Computed values

mBEEF run on Hf3Zr2Se10, sheet finished: electron affinity = 5.20 eV
HSE06 run on Mg-Zn-In compound Mg6ZnIn2 (P-62m) finished: density of states within about 0.2 eV of the Fermi energy = 0.386 states/eV per atom
r2SCAN run on cubic FeBaO3 (Pm-3m), As incorporated on the Fe sublattice (As(Fe)), 1/7 substitution finished: lattice parameter a = 3.952 Å, mean dopant–neighbour distance over the 6 closest atoms = 1.871 Å, volumetric strain based on volume per atom = 0.969 %
r2SCAN run on lanthanum tantalum oxide LaTaO4 (P2/c) finished: ΔHf = -3.56 eV/atom
HSE06+D3(BJ) run on hafnium titanium telluride Hf2TiTe6 (C2/m) finished: calculated band-gap energy = 0.00 eV
PBEsol run on Hf-Bi compound Hf2Bi (I4/mmm) finished: calculated band-gap energy = 0.00 eV
r2SCAN run on aluminum boride AlB2 (P6/mmm), O incorporated on the B sublattice (O(B)), dopant: O, 3.12% finished: lattice parameter a = 3.024 Å, length of lattice vector c = 3.266 Å, mean dopant–neighbour distance over the 3 closest atoms = 1.670 Å, volumetric strain based on volume per atom = 1.732 %
HSE06+D3(BJ) run on indium gallium telluride InGa2Te3 (Cm) finished: conduction-band effective mass = 0.20 m0
HSE06 run on La-Bi compound LaBi3 (I4/mmm) finished: density of states within about 0.2 eV of the Fermi energy = 0.600 states/eV per atom, ⟨vF⟩ = 7.966 10⁵ m/s
r2SCAN+D3(BJ)-ATM+SOC run on La-Sc-Al compound LaSc2Al2 (P4/mbm), (100) surface, 8.5 Å slab finished: workfunction = 3.98 eV
PBEsol+DMFT run on Tl2CrF6 (P-3m1), (11-20) surface, 8.7 Å film finished: highest long-lived on-site d-electron moment in the paramagnetic (PM) phase = 2.881 Bohr magnetons, largest unscreened (instantaneous) d-shell local moment = 3.016 Bohr magnetons
WC run on zircon-type VLuO4 (I4_1/amd), Sr incorporated on the Lu sublattice (Sr(Lu)), 1/6 substitution (remark: doubtful: the moment doesn't fit the electron count, so bands are partly filled on this k-mesh) finished: calculated largest energy gap near the Fermi level = 2.901 eV, calculated E_gap (HOMO-LUMO) = 0.000 eV [experiment: undoped VLuO4 (I41/amd): band gap 3.79 eV (normal-incidence reflectance maximum)]
HSEsol run on ordered In0.8Ga0.2P0.6As0.4 (Imm2), (100) surface, 8.3 Å slab finished: electron affinity = 3.77 eV
LDA run on Co2PtNi2, (10-11) film, about 9 Å thick (on the ordered crystal's own axes), with Pd for the outermost Co finished: workfunction = 5.33 eV
HSE06 run on Na6WP4 (P63mc), S substituting for P (7-fold site), 1 in 16 (remark: doubtful: it includes the strain energy of another functional's geometry) finished: substitutional energy = -0.74 eV
PBEsol run on Ga4AlAs5 (Cm), (010) surface, 8.1 Å film finished: valence band maximum below the vacuum level = 5.08 eV
revTPSS run on strontium magnesium antimonide Sr2MgSb2 (Cmc2_1), (100) surface, 9.5 Å slab (remark: doubtful: it includes the strain energy of another functional's geometry) finished: surface energy γ = 0.77 J/m²
r2SCAN+D3(BJ)-ATM run on strontium rhodium oxide SrRh2O6 (P-31m) finished: density of states within about 0.4 eV of the Fermi energy = 0.419 states/eV per atom, spin polarization near EF = -56.85 %, highest spin magnetic moment among all atomic sites = 0.918 Bohr magnetons
r2SCAN run on CsCl-type ZnSc, (110) surface, 4.7 Å slab finished: surface energy γ = 1.48 J/m²
PBEsol run on Zn2OSe (I-42d) finished: wavenumber of the lowest-lying optical phonon at the Brillouin zone centre (negative if imaginary) = 81.04 cm-1
TM run on platinum silicide PtSi2 (Pnnm), (001) surface, 12.5 Å slab finished: density of states within about 0.2 eV of the Fermi energy = 0.514 states/eV per atom
r2SCAN run on magnesium rhodium boride Mg2Rh5B4 (Fmmm), N incorporated on the B sublattice (N(B)), dopant: N, 8.33% finished: lattice parameter a = 5.381 Å, b-axis length = 9.390 Å, length of lattice vector c = 11.11 Å, mean dopant–neighbour distance over the 5 closest atoms = 2.062 Å, volumetric strain based on volume per atom = -0.400 %
HSE12s run on calcium yttrium hafnium arsenide Ca3YHf2As6 (C2/m), neutral vacant As site (Va(As)) (site 2 of 2), 36-site supercell finished: density of states within about 0.4 eV of the Fermi energy = 0.083 states/eV per atom
PET-OMAD-S (machine-learned potential) run on W2AlGe3 (Amm2) finished: ΔHf = -0.06 eV/atom